DFT results

Cs3Ag3Sb2 (space group R-3m); PBEsol; heat of formation: -0.32 eV per atom
In2PAs (space group I-42d); PBEsol; heat of formation: -0.20 eV per atom
B5P3Sb2 (space group R3m); optB86b-vdW (remark: doubtful: it includes the strain energy of another functional's geometry); heat of formation: 0.04 eV per atom
Nb2TiSiC4 (space group P3m1); vdW-DF3-opt1; heat of formation: -0.03 eV per atom
ScNiSi (space group P-62m); PET-OMat-S (machine-learned potential); heat of formation: -0.79 eV per atom
Sn3Si6C (space group Imm2); PBEsol; heat of formation: 0.35 eV per atom
Hf4N (space group Pm-3m); HSE06; heat of formation: -0.70 eV per atom
Al4NP2Bi (space group P-4m2); r2SCAN; heat of formation: -0.44 eV per atom
ZnH2CdO2Cl2 (space group P3m1); LDA (remark: doubtful: it includes the strain energy of another functional's geometry); heat of formation: -1.33 eV per atom
Al4As3Bi (space group P-43m); r2SCAN; heat of formation: -0.42 eV per atom
RhIn2 (space group P4/mmm); HSE06 (remark: doubtful: it includes the strain energy of another functional's geometry); heat of formation: -0.51 eV per atom
Ca3Mg2Al (space group P4/mmm); r2SCAN; heat of formation: -0.12 eV per atom
VReS3Se (space group P3m1); HSE06+D3(BJ) (remark: doubtful: a missing or small moment may come from starting with too little spin, or none); heat of formation: -0.72 eV per atom
TiRu6P4 (space group P-6m2); LAK; heat of formation: -0.65 eV per atom
Ca2InSbO6 (space group C2/m); BLYP (remark: doubtful: it includes the strain energy of another functional's geometry); heat of formation: -2.20 eV per atom
YTaO4 (space group Cmc21); r2SCAN+rVV10 (remark: doubtful: it includes the strain energy of another functional's geometry); heat of formation: -3.52 eV per atom [observed: YTaO4 (M' monoclinic, P2/c): formation enthalpy -2067 kJ/mol (powder, 298 K, oxide melt solution calorimetry with literature oxide enthalpies)]
NbCoPtSi2 (space group I-4m2); WC (remark: doubtful: it includes the strain energy of another functional's geometry); heat of formation: -0.53 eV per atom
ScNi2In (space group Fm-3m); PET-OMat-S (machine-learned potential); heat of formation: -0.44 eV per atom
Mg5S2SeTe2 (space group R3m); r2SCAN; heat of formation: -1.33 eV per atom
IrCu7 (space group P4/mmm); r2SCAN; heat of formation: 0.05 eV per atom
Ge3Al5 (space group Cmmm); r2SCAN; heat of formation: 0.22 eV per atom
Sc3Ru2Ga (space group P4/mmm); r2SCAN; heat of formation: -0.70 eV per atom
ZrCuAl2 (space group P4/mmm); HSE06 (remark: doubtful: it includes the strain energy of another functional's geometry); heat of formation: -0.46 eV per atom
BaCaPbBi (space group Pmmm); PBEsol+D3(BJ) (remark: doubtful: it includes the strain energy of another functional's geometry); heat of formation: -0.67 eV per atom